First-principles data

Al2PAs (P-4m2) / LDA / calculated band gap 1.10 eV
Heusler VCo<sub>2</sub>Sn / PET-OMat-S (machine-learned potential) / volume 13.6 Å³/atom; vs measured: volume 13.46 Å³/atom (diffraction)
KTlTeCl<sub>6</sub> (R-3m), 2 + 2 superlattice / PBEsol / hole mass (harmonic mean over directions) 1.939 m_e
yttrium manganese nickel oxide Y<sub>2</sub>MnNiO<sub>6</sub> (P-3m1), 2 + 2 superlattice / LDA / density 5.539 g/cm³ / mean distance to the nearest neighbour 1.925 Å / lattice constant a 3.480 Å / lattice constant c 22.15 Å / mean distance from Mn to its 5 nearest neighbours 1.936 Å / mean distance from Ni to its 5 nearest neighbours 1.926 Å
LaScTaNbO<sub>8</sub> (Cm), 1 + 1 superlattice / r2SCAN+D3(BJ)-ATM / hole mass (harmonic mean over directions) 3.877 m_e
Al<sub>3</sub>Ga<sub>3</sub>P<sub>2</sub>As<sub>4</sub> (Pmn2<sub>1</sub>), 2 + 2 superlattice / MACE-MPA-0 (machine-learned potential) / energy of formation -0.45 eV/atom
ordered In<sub>0.5</sub>Ga<sub>0.5</sub>S<sub>0.5</sub>Se<sub>0.5</sub>, 2D sheet, two layers, parallel, Se over Ga / PBE+D3(BJ) (remark: doubtful) / ionization energy 5.87 eV
Co<sub>2</sub>AuZn intermetallic (C2/m) / PET-OMat-S (machine-learned potential) / bulk modulus 144 GPa
WO2, sheet, two layers, parallel, O over a hollow / rev-vdW-DF2 / electron affinity 5.28 eV
iron bromide FeBr<sub>2</sub>, 2D sheet, two layers, parallel, Br over Br / r2SCAN+rVV10 / lattice constant a 3.697 Å / mean distance to the nearest neighbour 2.605 Å / height between the outermost atoms 9.805 Å / spacing of the two layers' centres 6.820 Å
ordered SnPbSSe<sub>0.5</sub>Te<sub>0.5</sub> (Pm), 2 + 2 superlattice / TPSS (remark: doubtful: it includes the strain energy of another functional's geometry) / energy of formation -0.43 eV/atom
ordered ZnTe<sub>0.25</sub>S<sub>0.25</sub>Se<sub>0.5</sub> (P3m1), 3 + 3 superlattice / r2SCAN / density 5.147 g/cm³ / mean distance to the nearest neighbour 2.435 Å / lattice constant a 4.035 Å / lattice constant c 39.74 Å / mean distance from S to its 4 nearest neighbours 2.404 Å / mean distance from Te to its 4 nearest neighbours 2.580 Å